- rhombohedral WS2, free-standing 2D crystal, 2 layers: DFT (LDA) (remark: doubtful) ionisation energy 5.58 eV; vs experiment: WS2 (R3m): ionisation energy = 5.74 eV (film, 1 layer)
- α-LiAlO2 (R-3m), (11-20)-oriented surface, 5.6 Å film: DFT-PBEsol ionisation energy 5.96 eV
- rock-salt CaO (Fm-3m), (110) surface, 10.2 Å film: PBE+D3(BJ) ionisation energy 3.65 eV
- rocksalt NaBr, (110)-oriented surface, 16.7 Å film: DFT-PBE ionisation energy 5.95 eV
- SnGe (P63mc), (11-20) surface, 6.5 Å film, hydrogen-capped: PBE+D3(BJ) ionisation energy 4.96 eV
- orthorhombic HfO2 (Pca21), (100)-oriented surface, 10.4 Å film: HSEsol (remark: doubtful: the cells may differ in a second way, such as a distortion that only some of them made, so their differences needn't come from the stated change) ionisation energy 8.34 eV
- rhombohedral Cs2HF (R-3m), (11-20)-oriented surface, 4.3 Å film: HSE06@PBE ionisation energy 3.83 eV
- BiSbBr6 (R3), sheet, 2 layers: optB88-vdW ionisation energy 7.19 eV
- TlSe-type TlInS2 (I4/mcm), (100) surface, 3.9 Å film: DFT-r2SCAN ionisation energy 5.91 eV
- AlGa5N6 (P31m), (10-10) surface, 9.6 Å film: HSE06@PBE ionisation energy 6.78 eV
- monoclinic GeSiN2O (Cm), (010)-oriented surface, 7.5 Å film: HSEsol ionisation energy 7.44 eV
- trigonal In3AsSb2 (P3m1), (11-20)-oriented surface, 6.8 Å film: revPBE ionisation energy 4.48 eV